Simulation summary

PET-OMat-S (machine-learned potential) predicts that Co2Ni2Cu3 [Imm2, No. 44] has a V/N of 11.2 Å^3/atom.

GGA-PBEsol gives Zr2Fe3Co [P63/mmc] a V/N of 13.6 Å^3/atom.

MACE-MPA-0 (machine-learned potential) gives Li2SiWO6 [R-3, No. 148] (R-3 order with 0% unlike pairs) a V/N of 10.1 Å^3/atom.

LDA gives bcc elemental silver (at 2.5 GPa) a V/N of 15.8 Å^3/atom. Experimentally, Ag (Fm-3m) at ambient pressure has a volume of 16.87 Å³/atom (diffraction).

GGA-PBEsol predicts that Ba3SrNb2O9 [P63/mmc, No. 194] (+2% biaxial strain in the (0001) plane) has a V/N of 16.7 Å^3/atom. Experiment gives unstrained Ba3SrNb2O9 (P63/mmc) a volume of 16.33 Å³/atom (diffraction).

r²SCAN predicts that Cu2HgGeSe3Te [Amm2] has a V/N of 24.6 Å^3/atom.

SCAN+rVV10 gives blue gold (AuIn2) (+1.5% uniaxial strain along [111]) a V/N of 22.5 Å^3/atom. As measured, unstrained AuIn2 (Fm-3m) has a volume of 22.91 Å³/atom (diffraction).

GGA-PBEsol gives cubic magnesium germanide a V/N of 21.4 Å^3/atom.